{"formula": "Ag2Al5", "sg": "R-3m", "xc": "EAM (force field)", "shear modulus (Hill average) [GPa]": 28.02, "Young's modulus (Hill average) [GPa]": 75.95, "elastic constant C11 [GPa]": 126.5, "elastic constant C12 [GPa]": 69.22, "elastic constant C13 [GPa]": 64.75, "elastic constant C33 [GPa]": 136.1}
{"formula": "triclinic SnSi2GeO8", "sg": "P1", "xc": "r2SCAN", "calculated band gap [eV]": 3.9}
{"formula": "orthorhombic As2O3", "sg": "Fdd2", "case": "two-dimensional crystal, thickness of 3 layers", "xc": "HSE06@PBE", "calculated smallest direct gap [eV]": 4.845, "experiment": "bulk As2O3 (monoclinic, P21/c): band gap = 4.0 eV"}
{"formula": "triclinic AlInGa4P3As3", "sg": "P1", "xc": "PBEsol", "hole mass (harmonic mean over directions) [m_e]": 0.144, "shear modulus (Hill average) [GPa]": 42.71, "Young's modulus (Hill average) [GPa]": 107.4, "highest zone-centre vibration of the computed cell [cm⁻¹]": 395.0, "energy of mixing from In2Ga4P3As3 and Al2Ga4P3As3 in the P1 structure [meV/atom]": 8.261, "Poisson's ratio (Hill average)": 0.258}
{"formula": "InGaAl2P4", "sg": "P3m1", "case": "(11-20) surface, 5.9 Å film", "xc": "SCAN", "ionization potential [eV]": 5.9}
{"formula": "TiNbSi4", "sg": "F222", "case": "(110) surface, 6.2 Å film", "xc": "PBE", "work function [eV]": 4.2}
{"formula": "tetragonal HfNi2Si2(100) surface", "sg": "I4/mmm", "case": "film thickness 3.8 Å", "xc": "PBE", "mean distance to the nearest neighbour [Å]": 2.333, "distance between the film's outermost nuclei [Å]": 2.390, "shortest distance between two atoms [Å]": 2.240}
{"formula": "tetragonal InSc2AlN4", "sg": "P-4m2", "case": "neutral aluminum-site vacancy, cell size N_atoms = 32", "xc": "WC", "remark": "doubtful: the moment doesn't fit the electron count, so bands are partly filled on this k-mesh", "net spin moment of the cell [μB]": 0.872, "largest spin moment on one atom [μB]": 0.176}
{"formula": "tetragonal AlGaSb2", "sg": "P-4m2", "xc": "PBE", "volume [Å³ per atom]": 30}
{"formula": "Pb5S2Se3", "sg": "C2/m", "case": "(110) surface, 8.2 Å film", "xc": "PBE", "mean distance to the nearest neighbour [Å]": 2.782, "distance between the film's outermost nuclei [Å]": 7.027, "shortest distance between two atoms [Å]": 2.694}
{"formula": "tetragonal WSi2", "sg": "I4/mmm", "case": "neutral silicon on the tungsten site, 27-atom host supercell, W-rich regime", "xc": "PBE", "remark": "doubtful: it includes the strain energy of another functional's geometry", "formation energy [eV]": 5.1}
{"formula": "hexagonal W3MoTe8", "sg": "P-6m2", "xc": "HSE06", "calculated widest gap near the Fermi level [eV]": 1.175, "calculated gap between filled and empty levels [eV]": 1.175}
{"formula": "type-VIII clathrate Si", "xc": "PBE", "calculated widest gap near the Fermi level [eV]": 1.345, "calculated gap between filled and empty levels [eV]": 1.345, "experiment": "Si (Fd-3m): band gap = 1.11 eV (300 K)"}
{"formula": "Ca3BN3", "sg": "P4/mmm", "case": "Si substituting for N (next to 1 B), 1 in 12", "xc": "LDA", "calculated widest gap near the Fermi level [eV]": 1.096, "calculated gap between filled and empty levels [eV]": 0.000}
{"formula": "LiZn", "case": "(001) film, about 7 Å thick, with Cd for the outermost Li", "xc": "LDA", "work function [eV]": 4.2}
{"formula": "tetragonal Sc3AlN4", "sg": "I4/mmm", "case": "titanium-for-scandium substitution (site 2 of 2), site fraction 1/12", "xc": "PBE", "substitution energy [eV]": 0.4}
{"formula": "HfWO4", "case": "film, in (010) orientation,, approximately 10 Å in thickness, {110}-oriented in the parent tetragonal frame, selenium in place of the outermost oxygen", "xc": "WC", "density of states within about 0.2 eV of the Fermi level [states/eV per atom]": 0.634}
{"formula": "cuprostibite (Cu2Sb)", "case": "(001) surface plane, film thickness 6.1 Å", "xc": "r²SCAN+SOC", "calculated band gap [eV]": 0.0, "experiment": "bulk Cu2Sb (P4/nmm): band gap = 0 eV (a metal, no gap)"}
{"formula": "α-Ti(0001) surface", "sg": "P6_3/mmc", "case": "film thickness 11.6 Å", "xc": "r2SCAN", "surface energy [J/m²]": 2.2, "experiment": "Ti (P63/mmc): mean surface energy = 1.7 J/m²"}
{"formula": "monoclinic Fe6Ni2AsP3", "sg": "Pm", "xc": "PBEsol", "density of states within about 0.4 eV of the Fermi level [states/eV per atom]": 0.722, "spin polarisation near the Fermi level [%]": -45.41, "largest spin moment on one atom [μB]": 1.645, "energy of mixing from Fe3NiP2 and Fe3NiAs2 in the Pmn21 structure [meV/atom]": 4.118}
{"formula": "In3GaN3As", "sg": "Pm", "case": "Cd substituting for In (next to 3 N), 8.33% Cd", "xc": "PBEsol", "remark": "doubtful: the cells may differ in a second way, such as a distortion that only some of them made, so their differences needn't come from the stated change", "density of states within about 0.4 eV of the Fermi level [states/eV per atom]": 0.098}
{"formula": "trigonal SiSn", "sg": "P3m1", "case": "aluminum-for-silicon substitution (site 2 of 3), 16.7% Al-doped", "xc": "PBEsol", "calculated gap between filled and empty levels [eV]": 0.000}
{"formula": "hexagonal W2MoN3(11-20) surface", "sg": "P-6m2", "case": "film thickness 7.1 Å", "xc": "PBEsol", "surface energy [J/m²]": 2.2}
{"formula": "orthorhombic tridymite (SiO2)", "sg": "C222_1", "case": "(110) surface plane, film thickness 13.0 Å", "xc": "PBE", "remark": "doubtful: it includes the strain energy of another functional's geometry", "surface energy [J/m²]": 1.8, "experiment": "SiO2 (amorphous): mean surface energy = 0.27 J/m² (surface enthalpy)"}
{"formula": "rhombohedral MgZnO2(11-20) surface", "sg": "R3m", "case": "film thickness 9.8 Å", "xc": "PBE", "ionization potential [eV]": 5.5}
{"formula": "tetragonal NbRh(110) surface", "sg": "P4/mmm", "case": "film thickness 8.0 Å", "xc": "PBEsol", "surface energy [J/m²]": 2.8}
{"formula": "wurtzite ZnSe", "sg": "P63mc", "case": "(10-10) surface, 13.8 Å film", "xc": "PBEsol", "ionization potential [eV]": 5.7, "experiment": "ZnSe (F-43m): ionisation energy = 6.82 eV (vacuum-cleaved surface)"}
{"formula": "monoclinic HfTiSi2", "sg": "P2_1/m", "xc": "MACE-MPA-0 (machine-learned potential)", "volume [Å³ per atom]": 16}
{"formula": "tetragonal Pb2MoWO8", "sg": "I-4", "xc": "PBEsol", "volume [Å³ per atom]": 15}
{"formula": "trigonal TiTaAlC(11-20) surface", "sg": "P-3m1", "case": "film thickness 7.7 Å", "xc": "PBE", "surface energy [J/m²]": 2.6}
{"formula": "monoclinic GeSi2", "sg": "Cm", "case": "neutral silicon-site vacancy (site 3 of 8), 24-atom host supercell, Si-rich regime", "xc": "PBEsol", "remark": "doubtful", "formation energy [eV]": 2.4}
{"formula": "trigonal CdZnO2", "sg": "P3m1", "case": "neutral cadmium-site vacancy (site 1 of 3), 36-atom simulation cell, with respect to the elemental phases", "xc": "PET-OMat-S (machine-learned potential)", "formation energy [eV]": 4.6}